Computed values

When Cl6 Ga1 In1 Mn1 (P312, trigonal) (NSP calculation) is calculated with DFT (PBEsol), the atomic volume is 24.5 Å^3/atom.
When ordered Mg₀.₂Cd₀.₆Zn₀.₂S₀.₆Se₀.₄ (P1, triclinic) (P1-ordered, unlike-pair fraction 47%) is calculated with WC (remark: doubtful: it includes the strain energy of another functional's geometry), the ΔE relative to the Cm ordered structure (37% unlike pairs) is -8.899 meV per atom.
When VPd4Si5 (P3m1) is calculated with r2SCAN meta-GGA, the E_f is -0.20 eV per atom.
When ordered Al₀.₅Ga₁.₅Se₂Te (Cm, monoclinic) is calculated with r2SCAN meta-GGA, the atomic volume is 27.9 Å^3/atom.
When Ba2 Ir3 O8 (C2/m, monoclinic) ((001)-plane biaxial strain: -1.2%) is calculated with DFT (PBEsol), the atomic volume is 14.7 Å^3/atom.
We ran r2SCAN meta-GGA on ordered PdSe₀.₈₇₅S₀.₁₂₅ (P1, triclinic) and found that its d_max from Pd to its first coordination shell is 2.489 Å.
When ordered In₀.₃₇₅Ga₀.₅Al₀.₁₂₅As (Pm, monoclinic) ((010)-plane biaxial strain: -1%) is calculated with evGW0@r2SCAN, the theoretical band-gap energy is 0.88 eV.
We ran DFT (PBEsol) on Cu1 P1 S2 (R3m, rhombohedral) (at the lattice parameters of CuAsS₂) and found that its ⟨dNN⟩ is 2.193 Å and its mean distance d_avg of the 4 nearest atoms from the P site is 2.343 Å.
We ran PET-OMat-S (machine-learned potential) on Cu1 Ni3 Pt4 (P4/mmm, tetragonal) (+3% strain along [001], no Poisson relaxation) and found that its strain energy is 8.889 meV per atom and its uniaxial stress (tension positive) is 6.861 GPa.
When O6 Sb2 Te1 (Ccce, orthorhombic) is calculated with DFT-LDA, the me* is 0.56 m_0.
When Pt8 Zr1 (I4/mmm, tetragonal) is calculated with DFT (PBEsol), the E_f is -0.51 eV per atom.
When Co1 Rh3 Sc2 Sn2 (Fmmm, orthorhombic) (under uniaxial strain of +3% in the [100] direction) is calculated with DFT (PBEsol), the mean density of states in a window of roughly ±0.2 eV centred on EF is 0.530 states/eV per atom, the strain energy is 4.445 meV per atom and the uniaxial stress (tension positive) is 3.421 GPa.
When Au6 Lu1 Y1 (Pmm2, orthorhombic) (+1.5% strain along [001], no Poisson relaxation) is calculated with HSE06 hybrid DFT, the theoretical band-gap energy is 0.00 eV.
We ran r2SCAN+rVV10 on Si1 Ti1 Zr1 (P4/nmm, tetragonal) (remark: doubtful: it includes the strain energy of another functional's geometry) and found that its E_f is -0.47 eV per atom.
When TiNbGe2Si2 (F222) is calculated with DFT-LDA, the E_f is -0.54 eV per atom.
We ran LDA (VWN) on strontium stannate (Imma, orthorhombic) (under uniaxial strain of +2.4% in the [010] direction) and found that its theoretical band-gap energy is 1.69 eV. In the lab, unstrained SrSnO3 (perovskite, Pnma) shows an optical gap of 4.06 eV.
We ran r2SCAN meta-GGA on N4 Nb3 Zr1 (Pm3̄m, cubic) (at the lattice parameters of ZrSc₃N₄) and found that its mean density of states in a window of roughly ±0.2 eV centred on EF is 0.501 states/eV per atom.
We ran DFT (PBEsol) on orthorhombic NiGe (Pnma) and found that its atomic volume is 13.1 Å^3/atom. In the lab, it shows a volume of 13.40 Å³/atom (diffraction).
When C10Br8N2 (P21/c) (at 3 GPa) is calculated with optPBE-vdW, the theoretical minimum direct band gap is 2.117 eV.
We ran SevenNet-l3i5 (machine-learned potential) on Ga2 O7 Ti2 (C2/m, monoclinic) and found that its lowest Γ-point phonon frequency excluding acoustic modes (imaginary reported as negative) is -107.2 cm-1.
We ran r2SCAN meta-GGA on Cd2 Pb1 Se1 Te2 (Cm, monoclinic) and found that its orientationally averaged effective hole mass (harmonic average) is 0.665 m_0.
We ran DFT (PBEsol) on O6 Pb2 Sn1 Ti1 (Fm3̄m, cubic) and found that its me* is 0.28 m_0.
We ran MACE-MPA-0 (machine-learned potential) on Be1 Cu4 S5 (R3m, rhombohedral) ((112̄0)-plane biaxial strain: +0.5%) and found that its atomic volume is 17.4 Å^3/atom.
When NiFe (R-3m) is calculated with MS-B86bl, the mean density of states in a window of roughly ±0.2 eV centred on EF is 0.915 states/eV per atom, the avg. Fermi velocity vF is 3.601 10⁵ m/s, the electron spin polarization in an energy window around EF is -67.25 % and the largest on-site spin moment is 2.725 Bohr magnetons. As measured, Fe0.5Ni0.5 (alloy, Fm-3m) has an ordered moment of 2.54 μB (single crystal, for Fe, 300 K, disordered, neutron scattering).
We ran DFT-LDA on D022 NbPd₃ ((001)-plane biaxial strain: -1.2%) and found that its theoretical band-gap energy is 0.00 eV.
We ran HSE06+D3 on HgO (P3221) (-1% uniaxial strain along [11-20]) (remark: doubtful) and found that its orientationally averaged effective hole mass (harmonic average) is 1.570 m_0.
When Al4 Cu1 Ni1 (C2/m, monoclinic) is calculated with r2SCAN meta-GGA, the mean distance d_avg of the 10 nearest atoms from the Ni site is 2.641 Å.
When Ag7Al3 (C2/m) (+2.25% shear strain between [001] and [010]) is calculated with r2SCAN meta-GGA, the strain energy is 1.610 meV per atom and the shear stress component is 1.368 GPa.
We ran MACE-MPA-0 (machine-learned potential) on Ga2 Sr1 Zn2 (P4/nmm, tetragonal) (remark: without LO-TO splitting) and found that its highest phonon wavenumber at q = 0 (without LO–TO splitting) is 173 cm-1.
We ran DFT-LDA on Ge2 Nb1 Zr1 (P6̄m2, hexagonal) (at 5 gigapascals) and found that its theoretical band-gap energy is 0.00 eV.
We ran WC on CrP (I41md) (on the lattice of VP) and found that its magnetization M is 0.29 μ_B/atom.
When vanadium (Im3̄m, cubic) (under uniaxial strain of +1.5% in the [111] direction) is calculated with PBEsol+DMFT, the largest long-lived d-shell local moment in the paramagnetic state is 0.311 Bohr magnetons, the instantaneous d-shell moment (maximum over sites) is 1.927 Bohr magnetons and the quasiparticle mass renormalization is 1.340.